rVV10 run on monoclinic C5H5FAtN (P21/m) finished: computed band gap Eg = 1.64 eV
MGGAC run on monoclinic C5H8N4O4 (Cc), at 4 GPa finished: computed band gap Eg = 3.98 eV
PET-OMAD-S+D3(BJ) (machine-learned potential) run on IF5 (Cmc21), at 4 GPa finished: cell volume per atom = 13.8 Å^3/atom [expt.: IF5 (C2/c) at ambient pressure: volume 15.91 Å³/atom (diffraction)]
mBEEF run on hexagonal HfZrSbAs (P63mc) finished: computed band gap Eg = 0.00 eV
GGA-PBEsol run on InGaTa2O8 (Cm) finished: ΔEf = -2.44 eV/atom
GGA-PBEsol run on hexagonal tricobalt nitride, +1.6% biaxial strain in the (10-10) plane, other dimensions held finished: density of states within about 0.2 eV of the Fermi energy = 1.222 states/eV per atom, spin polarisation in the vicinity of the Fermi level = -49.14 %, highest spin magnetic moment among all atomic sites = 0.918 Bohr magnetons, E_strain = 8.082 meV/atom, average in-plane stress (tensile positive) = 8.292 GPa
SCAN run on chalcopyrite copper aluminum diselenide (I-42d), -1% uniaxial strain along [001] finished: cell volume per atom = 21.4 Å^3/atom [expt.: unstrained CuAlSe2 (I-42d): volume 21.54 Å³/atom (diffraction)]
r²SCAN run on tetragonal Be8CoIrAl2 (P-4m2), -1% uniaxial strain along [100] finished: unit cell dimension c = 12.05 angstrom, ρ = 5.779 g/cm^3, mean nearest-neighbor separation = 2.223 angstrom, shortest Al–neighbor distance in the first coordination shell = 2.453 angstrom, largest Al–ligand distance in the first coordination shell = 2.641 angstrom, mean transverse strain ε_trans = 0.127 %
rVV10 run on hexagonal SbB2N3 (P63/m) finished: density of states within about 0.4 eV of the Fermi energy = 0.466 states/eV per atom
vdW-DF-cx run on trigonal PdNi8CuSn2 (P3m1) (remark: doubtful: it includes the strain energy of another functional's geometry) finished: ΔEf = 0.01 eV/atom
GGA-PBEsol run on rhombohedral Sc2BiS (R-3m) finished: K0 = 84 GPa
r²SCAN run on rhombohedral Co2Ni2Cu (R3m) finished: density of states within about 0.2 eV of the Fermi energy = 0.940 states/eV per atom, spin polarisation in the vicinity of the Fermi level = -70.32 %, highest spin magnetic moment among all atomic sites = 1.933 Bohr magnetons
r²SCAN run on monoclinic yttrium pyrogermanate (C2/c) finished: ρ = 4.673 g/cm^3, mean nearest-neighbor separation = 1.841 angstrom, a = 6.997 angstrom, unit-cell parameter b = 9.118 angstrom, unit cell dimension c = 9.902 angstrom, lattice angle β of the conventional cell = 101.8 deg
GGA-PBEsol run on orthorhombic CaCePd2As2 (Pmma), -1.6% uniaxial strain along [001] finished: a = 7.666 angstrom, unit-cell parameter b = 4.341 angstrom, unit cell dimension c = 7.286 angstrom, ρ = 7.435 g/cm^3, mean nearest-neighbor separation = 2.659 angstrom, shortest Pd–neighbor distance in the first coordination shell = 2.445 angstrom
GGA-PBEsol run on orthorhombic ordered InP0.4Sb0.6 (Imm2) finished: ΔEf = -0.11 eV/atom
PBEsol+DMFT run on tetragonal Tl2MnSnTe4 (I-42m), -2% biaxial strain in the (001) plane finished: max. long-lived d moment (PM state) = 4.799 Bohr magnetons, largest instantaneous d-shell magnetic moment = 4.821 Bohr magnetons
DFT-LDA run on tetragonal MnFe4Al3 (P4/mmm) (remark: doubtful) finished: ΔEf = -0.33 eV/atom
PBEsol+DMFT run on tetragonal TaCo4Al5 (P4/mmm) finished: max. long-lived d moment (PM state) = 0.183 Bohr magnetons, largest instantaneous d-shell magnetic moment = 1.324 Bohr magnetons, mass enhancement factor = 1.336
SevenNet-l3i5 (machine-learned potential) run on monoclinic MnCu2 (P21/m) (remark: doubtful: it relaxed to a cell whose proportions differ from the given one's by over 8%) finished: G_VRH = 34.12 GPa, VRH Young's modulus = 91.54 GPa, max. Γ phonon freq. (computed cell) = 251.2 cm-1, Poisson's ratio (Hill) = 0.341, polycrystalline P-wave velocity = 4.218 km s⁻¹, transverse sound velocity vt of the polycrystalline aggregate = 2.070 km s⁻¹
r2SCAN+D4 run on triclinic C7H5NS5 (P-1), -1.5% uniaxial strain along [100] (remark: doubtful) finished: hole effective mass (harmonic mean over directions) = 1.708 m_0
r2SCAN+D3(BJ) run on triclinic C28H30O2S2 (P-1), at 2 GPa finished: computed lowest direct bandgap = 0.767 eV
mBEEF run on MoCu3Te4 (P-43m) finished: computed band gap Eg = 0.00 eV
HSE12 run on rhombohedral K2LiMoO3F3 (R3) finished: computed lowest direct bandgap = 6.149 eV
HSE run on tetragonal Pb4Ga4GeS12 (P-421c), +3.6% biaxial strain in the (001) plane, other dimensions held finished: computed lowest direct bandgap = 3.482 eV, E_strain = 11.50 meV/atom, average in-plane stress (tensile positive) = 1.868 GPa [expt.: unstrained Pb4Ga4GeS12 (tetragonal, P-421c): band gap 2.35 eV (approximate)]
rVV10 run on C6H11NO2 (P-1), +1% uniaxial strain along [010] finished: E_strain = -0.042 meV/atom
PET-MAD-S 1.6 (machine-learned potential) run on trigonal WMo5N3 (P3m1), +2% biaxial strain in the (0001) plane finished: E_strain = 12.45 meV/atom, average in-plane stress (tensile positive) = 8.317 GPa
r²SCAN run on tetragonal Cd2InVAs4 (I-4), +1.5% biaxial strain in the (001) plane, other dimensions held finished: mean nearest-neighbor separation = 2.489 angstrom, shortest Cd–neighbor distance in the first coordination shell = 2.691 angstrom, largest Cd–ligand distance in the first coordination shell = 2.717 angstrom
LAK run on trigonal In2AlN3 (P3m1), +1.5% uniaxial strain along [0001], other dimensions held finished: electron band mass = 0.13 m_0
r²SCAN run on hexagonal titanium monoselenide (P63/mmc) finished: density of states within about 0.2 eV of the Fermi energy = 0.638 states/eV per atom
GFN1-xTB (tight binding) run on orthorhombic Ga3BP4 (Amm2) finished: K0 = 83 GPa
GGA-PBEsol run on trigonal LuCuZnAs2 (P3m1) finished: ΔEf = -0.61 eV/atom
r²SCAN run on Mg2AlSbN4 (Pmn21) finished: cell volume per atom = 12.5 Å^3/atom